Calculated properties

crystal, space group, system, theory, remark, result, experimental value
ordered K₀.₅Li₀.₅AuS, Amm2, biaxially strained by +1.6% in the (001) plane, GGA-PBE, -, cell parameter along the b axis 5.965 Å; c lattice constant 8.326 Å; density ρ 5.159 g/cm³; ⟨d_NN⟩ 2.517 Å; shortest center-to-vertex distance in the K coordination polyhedron 3.088 Å; distance from K to its farthest first-shell neighbor 3.677 Å, -
CuAgO₂, C2/m, -, GGA-PBE, -, cell parameter along the b axis 2.821 Å; c lattice constant 5.975 Å; density ρ 6.488 g/cm³; ⟨d_NN⟩ 1.939 Å; lattice parameter β (conventional cell) 109.6 deg; shortest center-to-vertex distance in the O coordination polyhedron 1.874 Å, "a = 6.062, b = 2.802, c = 5.859 Å (powder X-ray diffraction, on the paper's own axes)"
TlGaTi2S6, Pmm2, +1.6% biaxial strain in the (001) plane, GGA-PBEsol, doubtful, cell parameter along the b axis 9.567 Å; c lattice constant 4.877 Å; density ρ 4.116 g/cm³; ⟨d_NN⟩ 2.338 Å; shortest center-to-vertex distance in the Ti coordination polyhedron 2.135 Å; distance from Ti to its farthest first-shell neighbor 2.593 Å, -
silver nitrite, Imm2, -, r²SCAN+D3(BJ), doubtful, cell parameter along the b axis 6.324 Å, "a = 3.528, b = 6.172, c = 5.181 Å (diffraction, on the paper's own axes)"
CrB-type YbSi, -, -, r²SCAN, -, cell parameter along the b axis 10.49 Å; density ρ 7.669 g/cm³, density 8.169 g/cm³ (X-ray)
NaI, Cmmm, -, PBE+D3(BJ), doubtful, cell parameter along the b axis 6.737 Å, -
ordered Na₀.₂₅Li₀.₇₅H, Pmmm, -, r²SCAN, doubtful, cell parameter along the b axis 4.247 Å; c lattice constant 6.008 Å, -
ordered Ga₀.₁₂₅Al₀.₈₇₅, Cmmm, -, GGA-PBEsol, -, cell parameter along the b axis 11.37 Å; density ρ 3.277 g/cm³, -